DFT results

Tl3Br2I [P-6m2, No. 187], +1% uniaxial strain along [0001] by PBEsol => ε(0) 18
LaYO3 [P3m1, No. 156], +3% uniaxial strain along [11-20] by PBEsol => ε(0) 22; vs experimental value: LaYO3 (Pnma): static permittivity 29 (film, La2O3 and Y2O3 combined 1:1)
ZrSn3C4 [P-43m, No. 215] by r2SCAN => ε(0) 15
GaAl3As3Sb [Pmm2, No. 25] by PBEsol (remark: doubtful) => ε(0) 14
ferroelectric NaNO2, +1.6% uniaxial strain along [001], other dimensions held by PBEsol => ε(0) 5; vs experimental value: unstrained NaNO2 (Imm2): static permittivity 8
beta-Si3N4 by PBEsol => ε(0) 8; vs experimental value: static permittivity 7.9 (ceramic, hot-pressed, at 10 GHz)
AlBN2 [P3m1, No. 156] by LDA => ε(0) 10
InScN2 [P-4m2], on the lattice of GaScN2 by PBEsol => ε(0) 11
In5GaP6 [P31m, No. 157] by PBE (remark: doubtful) => ε(0) 14
perovskite-type RbNbO3 [Amm2], +2.4% uniaxial strain along [001] by PBEsol => ε(0) 40; vs experimental value: unstrained RbNbO3 (Amm2): static permittivity 76 (powder, 200 K, dielectric measurement)
zinc-blende ZnTe, +0.75% biaxial strain in the (001) plane by PBE (remark: doubtful) => ε(0) 12; vs experimental value: unstrained ZnTe (sphalerite, F-43m): static permittivity 9.67
ordered GaP0.75As0.25 [Amm2, No. 38], +1.5% uniaxial strain along [100] by PBEsol (remark: doubtful) => ε(0) 13